Compound; Space group; Case; measured; Method; Remark; Result
C3GeSi3Sn; P1; neutral Si vacancy defect (site 6 of 6), 32 atoms per supercell; -; optB86b-vdW; -; DOS within ~0.4 eV of E_F 0.183 states/eV per atom
Co2Ge3O8; C2/m; -; -; PBEsol; -; max. atomic spin moment m_s 2.472 μ_B
ordered BaAg2Sb0.5As1.5; P-4m2; neutral Ba vacancy defect, 30-atom supercell, referenced to the pure elements; -; HSE06; doubtful: it includes the strain energy of another functional's geometry; E_f 4.51 eV
Fr2I5Na3; C2/m; substitutional Ca on the Na site (6-fold site), 1-in-9 replacement; -; HSE06; doubtful: it includes the strain energy of another functional's geometry; substitution energy 0.92 eV
OZr4; R-3; neutral O self-interstitial, 30 atoms per supercell; -; HISS; -; DOS within ~0.4 eV of E_F 0.329 states/eV per atom
BaMgS2; Pmmn; (1 0 0)-oriented surface, film 12.5 angstroms in thickness; -; r2SCAN+D4+SOC; -; electron affinity (EA) 1.82 eV
Pt2RbSe3; R-3m; substitutional Br on the Se site, 1-in-12 replacement; -; HSE06; -; "calculated max. energy gap near E_F 0.691 eV; calculated gap between the highest occupied and lowest unoccupied levels 0.000 eV"
ordered PbSe0.5Te0.5; Pmn2_1; -; PbSe0.5Te0.5 (alloy, Fm-3m): band gap = 0.3 eV (300 K, optical gap); HSE06; -; "calculated max. energy gap near E_F 0.982 eV; calculated gap between the highest occupied and lowest unoccupied levels 0.982 eV"
As2Ga5NPSb; Cm; -; -; r2SCAN; -; "mean N–neighbor distance (4 nearest neighbors) 2.081 Å; mean P–neighbor distance (4 nearest neighbors) 2.391 Å"
BaNi2O7Sn2; I4/mmm; neutral O vacancy defect (3-fold site), 24 atoms per supercell; -; PBEsol; not the ground state; "average outward movement of the atoms coordinating the defect site -0.100 Å; maximum atomic displacement in the host lattice 0.363 Å"
BrClSr; P4/nmm; -; -; HISS; -; "calculated max. energy gap near E_F 5.915 eV; calculated gap between the highest occupied and lowest unoccupied levels 5.915 eV"
Ag2Br4Pb; C2/m; -; -; WC; -; calculated energy gap 2.27 eV
MnS4Se2Ta2; P3m1; substitutional vanadium on the Ta site (site 1 of 2), 1-in-8 replacement; -; r2SCAN; "not the ground state; doubtful: the cells may differ in a second way, such as a distortion that only some of them made, so their differences needn't come from the stated change"; "DOS within ~0.4 eV of E_F 0.380 states/eV per atom; spin polarization near E_F 17.47 %; total magnetization of the cell 15.16 μ_B"
ordered Bi2SSe0.5Te1.5; Imm2; -; -; r2SCAN; -; "crystallographic density D_x 7.264 g/cm³; mean nearest-neighbour distance 2.921 Å; unit-cell parameter a 4.362 Å; unit-cell edge length b 6.095 Å; c-axis length 23.42 Å; mean Bi–neighbor distance (6 nearest neighbors) 3.162 Å"
Heusler InPd2Sc; -; (1 1 0)-oriented surface, film 9.2 angstroms in thickness; -; WC; -; DOS within ~0.2 eV of E_F 0.485 states/eV per atom
AlAuTi; P-6m2; -; -; PBEsol; -; bulk modulus 143 GPa
Ag6Cu; R-3; (11-20)-oriented surface, film 3.7 angstroms in thickness; -; r2SCAN; -; work function 4.35 eV
In4Se3S; P1; -; -; vdW-DF3-opt2; doubtful: it includes the strain energy of another functional's geometry; heat of formation -0.51 eV per atom
F5GaSr; C2/c; -; -; r2SCAN; -; average electron effective mass 0.58 m0
CuAu-ordered CuInS2; -; substitutional As on the S site, 1-in-16 replacement; -; r2SCAN+SOC; doubtful: it includes the strain energy of another functional's geometry; substitution energy 1.44 eV
MgPb2S3; Immm; -; -; DSH; -; "calculated max. energy gap near E_F 1.238 eV; calculated gap between the highest occupied and lowest unoccupied levels 1.238 eV"
HI2La; -; neutral La vacancy defect in a sheet, 64 atoms per supercell; -; PBEsol; -; electron affinity (EA) 5.81 eV
ordered PuSe0.25S0.75; Pm-3m; -; -; PBEsol+SOC; -; "DOS within ~0.4 eV of E_F 2.362 states/eV per atom; max. atomic spin moment m_s 4.750 μ_B; largest single-atom μ_orb (magnitude) 2.122 μ_B; energy relative to the composition-weighted average of PuSe and PuS in their Fm-3m forms 26.08 meV/atom"
Au2Nb3; I4/mmm; substitutional Co on the Au site, dopant: Co, 10%; -; BEEF-vdW; -; DOS within ~0.4 eV of E_F 0.745 states/eV per atom
zinc-blende AlAs; F-43m; (110) surface, 12.1 Å film; AlAs (F-43m): electron affinity = 3.5 eV (300 K); r2SCAN; -; electron affinity (EA) 4.24 eV
CdF6Fr2K; I4/m; neutral F vacancy defect (site 1 of 2), 30-atom supercell, referenced to the pure elements; -; PET-MAD-S 1.6 (machine-learned potential); doubtful: a label or description may not fit the structure that was computed; E_f -0.01 eV
Cu2Sn7Sr3; P2/m; neutral Cu vacancy defect, 24 atoms per supercell; -; HSE06; -; DOS within ~0.4 eV of E_F 0.360 states/eV per atom
Rb2ScInCl6; R-3; neutral Cl vacancy, 30-atom cell; -; PBEsol; -; "total magnetization of the cell 1 μ_B; max. atomic spin moment m_s 0.227 μ_B"
ordered ScP0.5As0.5; R-3m; (11-20)-oriented surface, film 9.4 angstroms in thickness; -; HSE06; -; calculated energy gap 0.00 eV
Mg2Co3Ga; P63/mmc; (10-10) surface, 8.4 Å film; -; PBEsol; -; surface formation energy 1.83 J/m^2
Cd3S3Se2TeZn3; Cm; neutral Se self-interstitial, 36-atom supercell, referenced to the pure elements; -; HSE06; doubtful: it includes the strain energy of another functional's geometry; E_f 1.83 eV
Ba2La2O12W2Zn; R-3; substitutional Nb on the W site, 1-in-4 replacement; -; r2SCAN; -; "total magnetization of the cell 0.999 μ_B; max. atomic spin moment m_s 0.166 μ_B"